PBEsol run on Li₄PH (001) [I4₁/a, tetragonal], film 6.0 angstroms in thickness finished: IP = 3.4 eV
PBE run on WSeTe, neutral selenium vacancy in a sheet, periodic cell with 36 atoms finished: IP = 4.7 eV
LDA run on ordered Mg₀.₂₅Zn₀.₇₅O (010) [Amm2, orthorhombic], film 11.9 angstroms in thickness finished: IP = 6.1 eV
r2SCAN+D3(BJ) run on AlInPSb (112̄0) [R3m, rhombohedral], film 6.4 angstroms in thickness finished: IP = 5.3 eV
RPBE run on boron nitride, neutral boron vacancy in a sheet, periodic cell with 32 atoms finished: IP = 5.8 eV
PBE run on NaCl-type tin(II) telluride (001), film 16.0 angstroms in thickness finished: IP = 4.2 eV
PBEsol run on CdAs (010) [Pbca, orthorhombic], film 7.8 angstroms in thickness finished: IP = 4.6 eV
PBE+D3(BJ) run on In5P3As2 [Cm], (010) surface, 8.6 Å film finished: IP = 5.0 eV
PBE run on MgRuN2 [R3m], (11-20) surface, 9.8 Å film finished: IP = 3.8 eV
LDA run on ordered GeS₀.₅Se₀.₅ [P2₁/m, monoclinic], 2D sheet, 2L finished: IP = 4.9 eV; vs experimental value: GeS0.5Se0.5 (alloy, Pnma): ionisation energy 5.6 eV (XPS)
LAK run on germania, thin (101)-oriented layer, approximately 7 Å thick, with S on the outermost O sites finished: IP = 6.6 eV
PBE run on rock-salt lead(II) sulfide (001), film 5.9 angstroms in thickness finished: IP = 4.3 eV; vs experimental value: PbS (Fm-3m): ionisation energy 5 eV (photoemission threshold)
LDA run on ordered GeS₀.₂Te₀.₈ (010) [Cm, monoclinic], film 8.3 angstroms in thickness finished: IP = 5.0 eV
LAK run on indium arsenide, thin (110)-oriented layer, approximately 9 Å thick finished: IP = 5.2 eV
rev-vdW-DF2 run on ZnPtO₂ [P4/nmm, tetragonal], 2D sheet, 3L finished: IP = 5.9 eV
HSE06 run on ordered Na₀.₅Li₂.₅P (112̄0) [P3m1, trigonal], film 10.8 angstroms in thickness finished: IP = 3.8 eV
PBEsol run on BaCl2, (001) film, about 9 Å thick, with I for the outermost Cl finished: IP = 6.5 eV
PBE0@PBE run on In3GaSe3S [Pm], sheet, 3 layers (remark: doubtful) finished: IP = 5.9 eV
PBEsol run on InAlN2 [Pna21], (010) surface, 6.6 Å film finished: IP = 5.6 eV
rev-vdW-DF2 run on MgNaAs (100) [P4/nmm, tetragonal], film 10.9 angstroms in thickness finished: IP = 4.4 eV
HSE06@PBE run on 3C-SiC [F-43m], (110) surface, 9.3 Å film, hydrogen-capped finished: IP = 5.7 eV
HSE06@PBE run on ordered K₀.₈Na₀.₂Cl (001) [I4/m, tetragonal], film 12.3 angstroms in thickness finished: IP = 7.3 eV
PBE run on potassium phosphide (0001) [P6₃/mmc, hexagonal], film 5.1 angstroms in thickness finished: IP = 2.1 eV
PBE run on ordered Hf₀.₅Ti₀.₅O₂ (100) [P4̄2₁m, tetragonal], film 7.1 angstroms in thickness finished: IP = 7.6 eV